{"formula": "Rn", "sg": "P63/mmc", "case": "P = 3 GPa", "xc": "r2SCAN+D3(BJ)", "volume [Å³/atom]": 48.3}
{"formula": "ordered LiBa0.5Ca0.5Sb", "sg": "P-3m1", "xc": "DFT (PBEsol)", "lowest optical phonon at the zone centre (negative if imaginary) [cm⁻¹]": 71.72}
{"formula": "C2Ge2SnTa5", "sg": "R3m", "xc": "optB88-vdW", "calculated band gap [eV]": 0.00}
{"formula": "ordered Hg0.5Cd0.5Se", "sg": "R3m", "xc": "HSE12s", "calculated band gap [eV]": 0.57}
{"formula": "ordered Ga0.25Al0.75As0.25Sb0.75", "sg": "Amm2", "xc": "rev-vdW-DF2", "bulk modulus [GPa]": 51}
{"formula": "Te2As2Se", "sg": "R-3m", "xc": "MACE-MPA-0+D3(BJ) (machine-learned potential)", "volume [Å³/atom]": 26.4}
{"formula": "ZrTiPd", "sg": "P4/nmm", "xc": "r2SCAN meta-GGA", "density of states within about 0.2 eV of the Fermi level [states/eV per atom]": 0.796}
{"formula": "HfPtSe3Te", "sg": "P3m1", "xc": "HSE06+D3(BJ)", "volume [Å³/atom]": 23.1}
{"formula": "CsRbCa2Sb2", "sg": "P4mm", "xc": "MS0", "volume [Å³/atom]": 43.2}
{"formula": "Cl2I4Rb2Sn", "sg": "C2/m", "xc": "HSE06 hybrid DFT", "calculated smallest direct gap [eV]": 1.731}
{"formula": "AlB2-type magnesium diboride", "expt.": "shear modulus 115.3 GPa (ceramic, resonant ultrasound spectroscopy), Young's modulus 272.5 GPa (ceramic, resonant ultrasound spectroscopy)", "xc": "r2SCAN meta-GGA", "density of states within about 0.4 eV of the Fermi level [states/eV per atom]": 0.214, "shear modulus (Hill average) [GPa]": 124.6, "Young's modulus (Hill average) [GPa]": 294.7, "elastic constant C11 [GPa]": 441.5, "elastic constant C12 [GPa]": 53.40, "elastic constant C13 [GPa]": 43.52}
{"formula": "BaMgOS", "sg": "P63mc", "xc": "PBEsol+D3(BJ)", "elastic Debye temperature [K]": 304.7}
{"formula": "LaLuFe2O6", "sg": "R32", "xc": "LAK", "remark": "doubtful: it includes the strain energy of another functional's geometry", "energy of mixing from LaFeO3 and LuFeO3 in the R-3c structure [meV/atom]": 13.80}
{"formula": "Pd2Pt", "sg": "Cmcm", "case": "uniaxially strained by -3% along [001]", "xc": "LDA (VWN)", "density of states within about 0.2 eV of the Fermi level [states/eV per atom]": 1.903}
{"formula": "CoFe2NiPd2", "sg": "P4mm", "xc": "MACE-MPA-0 (machine-learned potential)", "lowest optical phonon at the zone centre (negative if imaginary) [cm⁻¹]": 82.04}
{"formula": "KPSr", "sg": "F-43m", "xc": "DFT (PBEsol)", "electron effective mass [m_e]": 0.23}